Bi$_2$SmO$_4$Br (P4/mmm, tetragonal) / HSE06 hybrid DFT (remark: 4f levels left out) / calculated minimum direct energy gap: 2.82 eV / calculated E$_g$^SOC: 2.02 eV
Ga2GeTe (I-42d) / HSE06 hybrid DFT / calculated minimum direct energy gap: 1.13 eV / calculated E$_g$^SOC: 0.94 eV
ZnSrOSe (P6$_3$mc, hexagonal) / HSE06 hybrid DFT / calculated minimum direct energy gap: 3.26 eV
NbCuO$_3$F (P$\bar{1}$, triclinic) / HSE06 hybrid DFT / calculated minimum direct energy gap: 4.20 eV
CuAg$_2$PSe$_4$ (I$\bar{4}$2m, tetragonal) / HSE06 hybrid DFT / calculated minimum direct energy gap: 0.97 eV
Ho$_4$Ba$_3$O$_9$ (R32, rhombohedral) / HSE06 hybrid DFT (remark: 4f levels left out) / calculated minimum direct energy gap: 4.74 eV
C$_2$N$_2$ (Pa$\bar{3}$, cubic) / HSE06 hybrid DFT / calculated minimum direct energy gap: 6.43 eV
Ga$_2$Cd$_3$Te$_6$ (C2, monoclinic) / HSE06 hybrid DFT / calculated minimum direct energy gap: 1.50 eV / calculated E$_g$^SOC: 1.22 eV
ScLiSiO$_4$ (Pnma, orthorhombic) / HSE06 hybrid DFT / calculated minimum direct energy gap: 6.69 eV
GaHg$_2$CuTe$_4$ (I$\bar{4}$2m, tetragonal) / HSE06 hybrid DFT / calculated minimum direct energy gap: 0.59 eV / calculated E$_g$^SOC: 0.31 eV
Ba$_6$SrZrB$_6$O$_{18}$ (R$\bar{3}$, rhombohedral) / HSE06 hybrid DFT / calculated minimum direct energy gap: 5.93 eV / calculated E$_g$^SOC: 5.86 eV
Mg$_3$NaKO$_4$ (P$\bar{1}$, triclinic) / HSE06 hybrid DFT / calculated minimum direct energy gap: 4.32 eV
zincblende BeSe / HSE06 hybrid DFT / calculated minimum direct energy gap: 5.34 eV; vs experimental value: smallest direct gap = 5.5 eV (zincblende, direct gap at zone centre)
NiRb$_2$O$_2$ (I4/mmm, tetragonal) / r²SCAN+U / calculated minimum direct energy gap: 2.74 eV / calculated E$_g$^SOC: 2.63 eV
alpha-PbF2 (Pnma) / HSE06+D3 / calculated minimum direct energy gap: 5.83 eV / calculated E$_g$^SOC: 5.21 eV / ρ: 8.56 g cm⁻³ / signed distance to the hull of all other phases (positive above): -194 meV/atom; vs experimental value: density = 8240 kg/m³, or 8.24 g/cm³ (orthorhombic, 298 K); PbF2 (Fm-3m): band gap = 5.84 eV (298 K, reflectance); PbF2 (cubic, Fm-3m): band gap = 5.0 eV
SnCd$_2$SiP$_4$ (I$\bar{4}$, tetragonal) / r²SCAN+rVV10 / calculated minimum direct energy gap: 1.62 eV
CdGeN$_2$ (Pmc2$_1$, orthorhombic) / r2SCAN meta-GGA / calculated minimum direct energy gap: 0.69 eV
AlSc$_3$O$_6$ (R$\bar{3}$, rhombohedral) / HSE06 hybrid DFT / calculated minimum direct energy gap: 6.34 eV
Ca(SeCN)2 (C2/c) / HSE06 hybrid DFT / calculated minimum direct energy gap: 4.16 eV / calculated E$_g$^SOC: 4.07 eV / ρ: 3.06 g cm⁻³ / signed distance to the hull of all other phases (positive above): 363 meV/atom
BiTlP$_2$S$_6$ (P2$_1$, monoclinic) / HSE06 hybrid DFT / calculated minimum direct energy gap: 2.50 eV / calculated E$_g$^SOC: 1.70 eV; vs experimental value: optical gap = 1.81 eV (at 298 K, by diffuse reflectance), band gap = 1.81 eV (optical)
BaGa2Si2O8 (C2/c) / HSE06 hybrid DFT / calculated minimum direct energy gap: 6.02 eV
Si2(CN2)N2 (C2), no spin / r2SCAN meta-GGA / calculated minimum direct energy gap: 5.15 eV
GeSi$_2$S$_6$ (C2/c, monoclinic) / HSE06 hybrid DFT / calculated minimum direct energy gap: 2.79 eV
Si19Te8 (R3c) / r²SCANh / calculated minimum direct energy gap: 1.59 eV / ρ: 4.43 g cm⁻³ / signed distance to the hull of all other phases (positive above): 112 meV/atom
Tl2CuNbS4 (Fddd) / HSE06 hybrid DFT / calculated minimum direct energy gap: 2.66 eV / calculated E$_g$^SOC: 2.40 eV
HgZn4S5 (I-4) / HSE06 hybrid DFT / calculated minimum direct energy gap: 2.62 eV
In$_2$PbO$_5$ (Cmcm, orthorhombic) / HSE06 hybrid DFT / calculated minimum direct energy gap: 1.73 eV / calculated E$_g$^SOC: 1.56 eV
GaInTe$_3$ (Cc, monoclinic) / HSE06 hybrid DFT / calculated minimum direct energy gap: 1.42 eV / calculated E$_g$^SOC: 1.17 eV
BiY$_3$S$_6$ (P2$_1$, monoclinic) / r2SCAN meta-GGA / calculated minimum direct energy gap: 2.23 eV
Al$_2$InN$_3$ (Cmc2$_1$, orthorhombic) / r2SCAN meta-GGA / calculated minimum direct energy gap: 2.75 eV
GeSiO$_4$ (P3$_1$21, trigonal) / HSE06 hybrid DFT / calculated minimum direct energy gap: 6.61 eV / calculated E$_g$^SOC: 6.51 eV
Ba$_2$Li$_2$Se$_3$ (R$\bar{3}$m, rhombohedral) / HSE06 hybrid DFT / calculated minimum direct energy gap: 3.40 eV